Simulation summary

Zr$_3$NiIrPdAl$_3$ (P$\bar{6}$, hexagonal) | r²SCAN | V/N: 17.0 Å3/atom
C$_{10}$H$_{12}$CoN$_2$O$_6$S (C2/c, monoclinic) | r2SCAN+rVV10 | V/N: 9.6 Å3/atom
Y$_7$CuS$_5$ (Cmcm, orthorhombic) | r²SCAN | V/N: 22.5 Å3/atom
Mg$_2$TaNbN$_4$ (P2/m, monoclinic) | r²SCAN | V/N: 10.4 Å3/atom
CeYH2Cl4 (P-6m2) | r2SCAN+rVV10 | V/N: 20.7 Å3/atom
Ta$_3$Ru$_4$ (Pnma, orthorhombic) | r²SCAN | V/N: 15.5 Å3/atom
FeNi$_3$ (P$\bar{6}$m2, hexagonal) | r²SCAN | V/N: 10.8 Å3/atom; vs experiment: FeNi3 (Pm-3m): volume = 11.14 Å³/atom (diffraction)
C$_{24}$H$_{34}$N$_4$O$_6$ (P$\bar{1}$, triclinic) | r2SCAN+rVV10 | V/N: 8.2 Å3/atom
Zr$_2$AtCl$_5$ (Amm2, orthorhombic) | r2SCAN+rVV10 | V/N: 29.8 Å3/atom
KNaCdSnS$_4$ (I$\bar{4}$, tetragonal) | r2SCAN+rVV10 | V/N: 26.0 Å3/atom
Na$_3$Sc$_2$IrO$_6$ (C2/m, monoclinic) | r²SCAN | V/N: 11.3 Å3/atom
Ti$_4$GeAsN$_2$ (P$\bar{6}$m2, hexagonal) | r²SCAN | V/N: 12.8 Å3/atom
ThCr2Si2-type CeNi$_2$As$_2$ | r²SCAN | V/N: 16.7 Å3/atom
Zr$_4$ZnGa (P4/mcc, tetragonal) | r²SCAN | V/N: 20.2 Å3/atom
Pr$_8$B$_7$Cl$_7$ (P$\bar{1}$, triclinic) | r²SCAN | V/N: 20.8 Å3/atom; vs experiment: volume = 20.08 Å³/atom (diffraction)
In3NpBr6 (P21/c) | r2SCAN+U | V/N: 37.0 Å3/atom